We ran r2SCAN on orthorhombic ScIn4N5 (Pnnm) and found that its V/N is 15.4 Å³/atom. When Ba2MoO4 (Pnma) is calculated with r2SCAN, the V/N is 18.2 Å³/atom. When monoclinic MgGe2Bi2 (Pm) is calculated with r2SCAN+rVV10, the V/N is 27.8 Å³/atom. We ran r2SCAN on orthorhombic Cu2NiIn (Pmmn) and found that its V/N is 13.3 Å³/atom. When orthorhombic SrHf2CoP4 (Cmcm) is calculated with r2SCAN, the V/N is 19.7 Å³/atom. We ran r2SCAN+rVV10 on Cu3CdSbS5 (Pm) and found that its V/N is 19.9 Å³/atom. We ran r2SCAN on CsTi3Bi3 (Immm) and found that its V/N is 36.5 Å³/atom. We ran r2SCAN on orthorhombic Ir(OH)3 (P212121) and found that its V/N is 7.5 Å³/atom. We ran r2SCAN on hexagonal KCd5 (P6/mmm) (spin-unpolarized) and found that its V/N is 26.0 Å³/atom. We ran r2SCAN+U on orthorhombic Zn3VO5 (Pmn21) and found that its V/N is 13.1 Å³/atom. When SrVO3F (P-62m) is calculated with r2SCAN, the V/N is 15.3 Å³/atom. When hexagonal Mg2B5 (P6/m) is calculated with r2SCAN, the V/N is 9.5 Å³/atom. We ran r2SCAN on orthorhombic Cu2ScAlO4 (Pbcn) and found that its V/N is 11.2 Å³/atom. When orthorhombic TaMo2N5 (Pca21) is calculated with r2SCAN, the V/N is 10.5 Å³/atom. We ran r2SCAN+U on tetragonal Sr4NiO5 (P4/m) and found that its V/N is 15.3 Å³/atom. When CoF2 (Pa-3) is calculated with r2SCAN+U, the V/N is 10.7 Å³/atom. Experiment gives CoF2 (P42/mnm) a volume of 11.69 Å³/atom (diffraction). We ran r2SCAN on orthorhombic HfMnNiZn2Ge4 (Amm2) and found that its V/N is 17.9 Å³/atom. We ran r2SCAN on monoclinic MoB2O6 (P2) and found that its V/N is 12.4 Å³/atom. When monoclinic SrCrSnAs2 (C2/m) is calculated with r2SCAN, the V/N is 25.8 Å³/atom. When PbF4 (I4/mmm) is calculated with r2SCAN, the V/N is 14.7 Å³/atom. When it is measured, the volume is 14.48 Å³/atom (diffraction). We ran r2SCAN+rVV10 on triclinic Na19Sm13Bi8O40 (P1) and found that its V/N is 14.9 Å³/atom. We ran r2SCAN on trigonal Fe5Sn (P-3m1) and found that its V/N is 13.1 Å³/atom. We ran rev-vdW-DF2 on FeTe2 (P-3m1) and found that its V/N is 23.1 Å³/atom. Experimentally, FeTe2 (Pnnm) has a volume of 21.44 Å³/atom (diffraction). We ran r2SCAN on LiMgSc5V2N8 (R3m) and found that its V/N is 10.9 Å³/atom. We ran r2SCAN on MoCu6 (P-1) and found that its V/N is 12.2 Å³/atom. When orthorhombic Li13Ti15C135 (Cmmm) is calculated with r2SCAN, the V/N is 9.4 Å³/atom. When rhombohedral KYMo3O8 (R-3m) is calculated with r2SCAN+rVV10, the V/N is 13.2 Å³/atom. We ran r2SCAN on monoclinic Li3Y2Fe5Te10 (C2/m) and found that its V/N is 25.1 Å³/atom. We ran r2SCAN+rVV10 on monoclinic SiAs2S5 (C2) and found that its V/N is 25.5 Å³/atom. When ZrSn2O4 (C2/m) is calculated with r2SCAN+rVV10, the V/N is 16.4 Å³/atom. When monoclinic AgAlF5 (C2/c) is calculated with r2SCAN, the V/N is 12.5 Å³/atom. When rhombohedral CaCuSnS2 (R-3m) is calculated with r2SCAN, the V/N is 23.1 Å³/atom.